Computed values

Calculations on Va_{Ge}⁰ in ordered Ge₁.₅Si₁.₅N₄ (space group #146) (cell size N_atoms = 28) with PBE yield a net spin magnetization integrated over the cell of 4 μB and a largest local magnetic moment (spin contribution) of 0.790 μB.
With HSE06, we obtain for I_{Te} (site 2 of 4) in ordered CdS₀.₂Te₀.₈ (space group #8) (sublattice concentration 1/12) (remark: doubtful) a net spin magnetization integrated over the cell of 0.000 μB and a largest local magnetic moment (spin contribution) of 0.000 μB.
Calculations on LiMgH₃ (lithium magnesium hydride) (space group #161) with HSE06 yield a theoretical minimum direct band gap of 5.429 eV.
Calculations on the (101̄0) facet of 2H delafossite CuGaO₂ (slab thickness = 7.6 Å) with PBEsol (remark: doubtful: it includes the strain energy of another functional's geometry) yield a surface energy γ of 1.00 J m-2.
Measurements on bulk ZnO (hexagonal) find a band gap of 3.3 eV (4 K, direct). Calculations on the (110) surface of rock-salt ZnO (space group Fm-3m) (10.7 Å film) with PBE+D3(BJ) yield a theoretical energy gap of 0.00 eV.
With PBEsol, we obtain for L10 CuNi a unit-cell edge length a of 2.465 Å, a c-axis length of 3.547 Å, a density ρ of 9.418 g/cm^3, an average nearest-neighbor distance of 2.465 Å and a min. internuclear distance of 2.465 Å.
With PET-MAD-S 1.6 (machine-learned potential), we obtain for LiNiO₆I (space group #149) a C44 of 13.59 GPa and a polycrystalline Poisson's ratio ν (Hill average) of 0.279.
Calculations on the (110) facet of ScHfCo₂ intermetallic (space group #225) (slab thickness = 8.9 Å) with PBE yield a density of states within about 0.2 eV of the Fermi energy of 0.712 states/eV per atom, a spin polarization around the Fermi energy of -4.33 % and a largest local magnetic moment (spin contribution) of 0.292 μB.
With PBEsol, we obtain for the (110) facet of Zn₂SiO₄ phase II (slab thickness = 12.4 Å) an ionisation energy of 7.73 eV.
Calculations on the (100) facet of ordered PbSe₀.₂Te₀.₈ (space group #12) (slab thickness = 19.8 Å) with HSE06 yield a theoretical energy gap of 1.23 eV.
Calculations on the (001) facet of CuZn₂As₂O₈ (space group #2) (slab thickness = 12.6 Å) with PBEsol yield a theoretical energy gap of 0.74 eV.
Calculations on a two-dimensional crystal of NbWS₄ (niobium tungsten sulfide) (space group #8) (2 monolayers) with LDA yield a work function of 6.21 eV.
Calculations on the (110) surface of tetragonal WSi2 (space group I4/mmm) (9.1 Å film) with PBE yield an average nearest-neighbor distance of 2.535 Å, a film thickness measured between the outermost atomic centers of 6.965 Å and a min. internuclear distance of 2.510 Å.
With LDA, we obtain for the (100) facet of Sc₃AlIn₂N₆ (scandium aluminum indium nitride) (space group #12) (slab thickness = 14.1 Å) an average nearest-neighbor distance of 2.107 Å, a film thickness measured between the outermost atomic centers of 12.57 Å and a min. internuclear distance of 1.957 Å.
With PET-OMAD-S (machine-learned potential), we obtain for Sb_{Se} (site 3 of 3) in ordered Hf₀.₅Ti₀.₅S₀.₅Se₁.₅ (space group #156) (sublattice concentration 1/12) (remark: doubtful: it includes the strain energy of another functional's geometry) a substitution energy of 1.86 eV.
With r2SCAN, we obtain for Zr₃N₂ (zirconium nitride) (space group #12) a theoretical energy gap of 0.00 eV.
When GaAs (F-43m) is measured, the ionisation energy is 5.5 eV (photoemission threshold). Calculations on the (101̄0) facet of wurtzite GaAs (space group #186) (slab thickness = 13.7 Å) with HSE06@PBE yield an ionisation energy of 5.21 eV.
Measurements on AgReO4 (I41/a) find a volume of 14.18 Å³/atom (297 K, diffraction). Calculations on AgReO₄ (silver rhenium oxide) (space group #88) with PBEsol yield an atomic volume of 13.4 Å3/atom.
With PBEsol, we obtain for IrCS₄ (space group #14) (remark: without LO-TO splitting) a top zone-centre optical mode of 1431 cm^-1.
Calculations on Va_{Br}⁰ in ordered K₀.₅Na₀.₅BrF₄ (space group #97) (cell size N_atoms = 24) with PBE yield a net spin magnetization integrated over the cell of 1.001 μB and a largest local magnetic moment (spin contribution) of 0.399 μB.
Calculations on WGeSi (space group Cm) with PET-MAD-S 1.6 (machine-learned potential) yield a polycrystalline shear modulus in the Voigt-Reuss-Hill approximation of 153.7 GPa, an isotropic Young's modulus in the Voigt–Reuss–Hill (VRH) scheme of 362.9 GPa and a polycrystalline Poisson's ratio ν (Hill average) of 0.181.
Measurements on undoped Bi2Te1.5S1.5 (alloy, R-3m) find a band gap of 0.2 eV (ARPES at 10-80 K). Calculations on a neutral Bi vacancy (site 1 of 2) in Bi4S3Te3 (space group P-1) (30-atom cell) with PBEsol0 (remark: doubtful) yield a theoretical largest eigenvalue gap in the neighborhood of the Fermi level of 1.121 eV.
With SevenNet-l3i5 (machine-learned potential), we obtain for O_{N} in layered hexagonal AlN (sublattice concentration 1/24) a substitution energy of -1.10 eV.
With PBE, we obtain for the (010) facet of ordered W₀.₂Mo₀.₈ (space group #69) (slab thickness = 4.4 Å) a density of states within about 0.2 eV of the Fermi energy of 0.939 states/eV per atom.
As measured, InAs0.5Sb0.5 (alloy, zinc blende, F-43m) has a band gap of 0.11 eV (film, 5 K, magneto-infrared transmission). Calculations on the (112̄0) facet of ordered InAs₀.₅Sb₀.₅ (space group #156) (slab thickness = 6.7 Å) with HSE06 yield a theoretical minimum direct band gap of 1.665 eV.
With PBE, we obtain for the (101̄0) facet of CoGe₂ (cobalt germanide) (space group #164) (slab thickness = 7.9 Å) an average nearest-neighbor distance of 2.318 Å, a film thickness measured between the outermost atomic centers of 6.592 Å and a min. internuclear distance of 2.266 Å.
With SevenNet-0 (machine-learned potential), we obtain for GaAlO3 (space group Cm) a ΔHf of -2.46 eV/atom.
With r²SCAN+rVV10, we obtain for VCrP₂Se₈ (space group #5) a unit-cell edge length a of 11.51 Å, a lattice parameter b of 7.692 Å, a c-axis length of 6.439 Å, a density ρ of 4.643 g/cm^3, an average nearest-neighbor distance of 2.264 Å and a ∠(a, c) of the conventional cell of 91.42 deg.
Calculations on a neutral P vacancy in Ba2PCl (space group R-3m) (28-atom cell, from the pure elements) with MACE-MPA-0 (machine-learned potential) yield an E_f of 3.19 eV.
In the lab, TiO2 (rutile, P42/mnm) shows an electron affinity of 4 eV (single crystal, vacuum-reduced n-type, derived using Au work function 4.9 eV, Au Schottky barrier height). Calculations on the (100) facet of rutile (TiO₂) (slab thickness = 11.5 Å) with r2SCAN yield a conduction band minimum below the vacuum level of 5.55 eV.
Calculations on Al_{Si} in TiSiO₄ (space group #187) (sublattice concentration 1/6) with PBE0 yield a theoretical largest eigenvalue gap in the neighborhood of the Fermi level of 5.147 eV, a theoretical energy separation between the highest filled and lowest empty states of 0.832 eV and a largest local magnetic moment (spin contribution) of 0.173 μB.
Calculations on a neutral Ga vacancy (site 1 of 2) in GaAlN2 (space group P3m1) (32-atom cell) with LDA (remark: doubtful: the moment doesn't fit the electron count, so bands are partly filled on this k-mesh) yield a net spin magnetization integrated over the cell of 2.772 μB and a largest local magnetic moment (spin contribution) of 0.677 μB.